Simulation summary

## Ga3PBi2 [Imm2], (100) surface, 8.5 Å film
GGA-PBEsol results
E_vac − E_VBM: 4.42 eV

## TaTiMo10 [I4/mmm]
GGA-PBE results
electronic DOS in a window of about ±0.4 eV centered on the Fermi energy: 0.583 states/eV per atom
TiMo5–TaMo5 mixing energy (P4/mmm endmembers as reference): -5.158 meV/atom

## wurtzite copper monoiodide [No. 186]
PBE+D3(BJ) results
calculated largest eigenvalue gap in the neighborhood of the Fermi level: 1.878 eV
calculated energy gap between occupied and unoccupied states: 1.878 eV
experiment: CuI (sphalerite, F-43m): band gap = 3.06 eV (298 K)

## PtSnSe4 [No. 12]
optB88-vdW results
electronic DOS in a window of about ±0.2 eV centered on the Fermi energy: 0.134 states/eV per atom

## C54 titanium digermanide (010) surface [No. 70], d_slab = 6.4 Å
r2SCAN meta-GGA results
electronic DOS in a window of about ±0.2 eV centered on the Fermi energy: 0.451 states/eV per atom

## SrFe2P4O14 [P-1], Ge substituting for Fe (site 2 of 2), 1 in 4
r2SCAN+rVV10 results
remark: not the ground state
net spin magnetic moment per cell: 14 μB
maximum local spin moment: 3.962 μB

## ordered Sc0.5In0.5N (110) surface [No. 123], d_slab = 9.1 Å
DFT-LDA results
electron affinity χ: 4.04 eV

## ordered Si0.5Sn0.5 [No. 8], B_{Si} center (site 5 of 5), substitution level 1/15
r2SCAN meta-GGA results
cell parameter a: 7.314 Å
b-axis length: 4.226 Å
cell parameter along the c axis: 17.30 Å
average distance from the dopant site to its 4 nearest neighbors: 2.321 Å
ΔV/V (per-atom volumes): -2.669 %

## Ni6FeSb [No. 123], neutral Sb_{Fe} center, 32-atom simulation cell
GGA-PBEsol results
mean outward relaxation of the nearest neighbours around the defect: 0.069 Å
maximum host-atom displacement: 0.078 Å

## Ni3Fe2 [No. 71]
PET-OMat-S (machine-learned potential) results
heat of formation: -0.06 eV per atom

## Zr3CN [No. 161]
SCAN results
electronic DOS in a window of about ±0.4 eV centered on the Fermi energy: 0.593 states/eV per atom

## LiFeO2 (lithium iron dioxide) [No. 166], (11-20) surface plane, d_slab = 5.6 Å
rigid-ion Morse (force field) results
surface energy σ: 3.20 J/m2

## MoW2S5Te [No. 8], ultrathin sheet, 2 layers thick
GGA-PBE results
hole eff. mass (directional harmonic avg.): 1.210 mₑ

## Zr4CN [No. 65]
GGA-PBEsol results
cell volume per atom: 16.2 Å3/atom

## ordered Hf0.75Ti0.25C [No. 65], Zr_{Ti} center, substitution level 1/4
GGA-PBEsol results
substitution energy: -0.21 eV

## CoTiGe [No. 189]
GGA-PBEsol results
net magnetic moment μ: 0.08 μB/atom

## Tl3AsSe2S [No. 8]
PET-OMAD-S (machine-learned potential) results
G_VRH: 6.50 GPa
isotropic Young's modulus in the Voigt–Reuss–Hill (VRH) scheme: 17.81 GPa
maximum zone-centre phonon frequency ω_max of the modelled cell: 330.1 1/cm
Tl3AsSe3–Tl3AsS3 mixing energy (R3m endmembers as reference): 1.752 meV/atom
Poisson's ratio (Hill): 0.370
polycrystalline longitudinal elastic wave velocity vl: 2.023 km s⁻¹

## TiAu2 [I4/mmm], (001) surface, 8.5 Å film
AM05 results
net magnetic moment μ: 0.05 μB/atom

## ordered Ge0.25Si0.75 (100) surface [No. 31], H-passivated thin film, t = 7.8 Å
GGA-PBE results
electron affinity χ: 3.20 eV

## CsKPtCl3Br3 [R3m], (11-20) surface, 11.2 Å film
r2SCAN+D3(BJ)-ATM results
calculated lowest direct bandgap: 1.926 eV

## BN (boron nitride) [No. 42], ultrathin sheet, 5 layers thick
HSE06@PBE results
calculated energy band gap: 5.62 eV
experiment: BN (hexagonal monolayer, P63/mmc): optical gap = 6.1 eV (monolayer, film, 10 K, deep-UV reflectance)

## IrTiO4 (100) surface [No. 65], d_slab = 12.8 Å
GGA-PBEsol results
surface energy σ: 1.45 J/m2

## tungstenite (tungsten(IV) sulfide) [No. 194], ultrathin sheet, 3 layers thick
rev-vdW-DF2 results
E_vac − E_VBM: 5.43 eV
experiment: WS2 (R3m): ionisation energy = 5.74 eV (film, 1 layer)

## ordered Hg0.5Zn0.5Se [No. 186]
GGA-PBE results
incompressibility: 48 GPa

## PdPt3Mo2 (110) surface [No. 25], d_slab = 4.5 Å
GGA-PBEsol results
mean nearest-neighbour distance: 2.578 Å
height difference between the highest and lowest nuclei in the film: 2.353 Å
closest atom–atom distance: 2.418 Å

## NdOI [No. 129]
HSE06 hybrid DFT results
maximum local spin moment: 2.834 μB

## Pb4SnSe4Te [R3m], (11-20) surface, 4.3 Å film
PW91 results
electron affinity χ: 3.37 eV

## HT-lithium cobalt dioxide
GGA-PBE results
heat of formation: -1.51 eV per atom
experiment: formation enthalpy = -678.1 kJ/mol (powder, 298 K, high-temperature oxide melt drop solution calorimetry)

## AlB2P3 (110) surface [No. 36], d_slab = 10.3 Å
PBE0@PBE results
calculated energy band gap: 2.39 eV

## In [Im-3m], (111) surface, 9.7 Å film
GGA-PBE results
remark: doubtful
electronic DOS in a window of about ±0.2 eV centered on the Fermi energy: 0.413 states/eV per atom

## WHf4C5 [No. 71]
GGA-PBEsol results
electronic DOS in a window of about ±0.4 eV centered on the Fermi energy: 0.259 states/eV per atom

## wurtzite ZnTe [P63mc], (11-20) surface, 8.7 Å film
rev-vdW-DF2 results
electron affinity χ: 3.66 eV
experiment: ZnTe (cubic, F-43m): electron affinity = 3.5 eV